Calculated properties

formula; space group; case; observed; method; remark; computed energy band gap [eV]
AgBiF4; P4/mmm; (101) surface, 9.8 Å film; -; vdW-DF3-opt2; -; 2.3
CoTiGe; -; (10-10) thin film, about 10 Å thick (on the ordered crystal's own axes), with Ni for the outermost Co; -; DFT-HSE06; -; 0.0
(110) MoW₂Nb₂ surface; Fmm2, no. 42; 6.5 Å film; -; HISS; -; 0.0
AlSe; R-3m, no. 166; -; -; r2SCAN+D3(BJ); -; 1.5
Ga₅As₂Sb₃; I-4m2, no. 119; -; -; HSEsol; -; 0.6
BaPd2P4; I4/mmm; -; -; DFT-HSE06; -; 0.0
(110) Nb₅Se₄ surface; I4/m, no. 87; 20.9 Å film; bulk Nb5Se4 (I4/m): band gap 0 eV (a metal, no gap); MVS; -; 0.0
NbGe; -; (001) thin film, about 10 Å thick, with Ti for the outermost Nb; -; DFT-HSE06; -; 0.0
AlAg; -; (100) thin film, about 9 Å thick ({110} on the underlying cubic axes), with In for the outermost Al; -; DFT-HSE06; -; 0.0
(010) BiCuBaSe₃ surface; P2₁/m, no. 11; 8.3 Å film; -; DFT-r2SCAN; -; 1.2
(101) CuScOS surface; P4/nmm, no. 129; 6.6 Å film; -; HISS; doubtful: the cells may differ in a second way, such as a distortion that only some of them made, so their differences needn't come from the stated change; 2.5
SrVAlS4; P4/nbm; -; -; HISS; -; 3.2
Mg3Y2Au4; P-3m1; (10-10) surface, 4.1 Å film; -; r2SCAN+D3(BJ); -; 0.0
Rb2Pd3S4; Fddd; -; -; HSE03; -; 2.1
ScSbSe; P4/nmm, no. 129; -; -; HISS; -; 0.0
PbFCl-type PbFI; -; -; -; GW (G0W0@r2SCAN); -; 2.9
SnTiBa₂S₆; P4mm, no. 99; -; -; HSEsol; -; 0.5
(010) AlGaInP₃ surface; Cc, no. 9; 11.9 Å film; -; GW (G0W0@PBEsol); -; 2.1
(110) AgScSrSeTe₂ surface; Cmcm, no. 63; 8.1 Å film; -; vdW-DF3-opt2; -; 1.2
HgZn₂Se₃; P1, no. 1; -; -; GW (G0W0@r2SCAN); -; 1.0
(101) Mn₂BaGe₂ surface; I4/mmm, no. 139; 7.7 Å film; -; HISS; -; 0.0
AlZn₂Au₂; -; (010) thin film, about 14 Å thick (on the ordered crystal's own axes), with Ni for the outermost Au; -; WC; -; 0.0
Pb₆Te₃SeBr₄; P1, no. 1; -; -; GW (G0W0@r2SCAN); -; 1.7
(110) LiSb₃O₄Cl₂ surface; Amm2, no. 38; 3.7 Å film; -; HISS; -; 4.4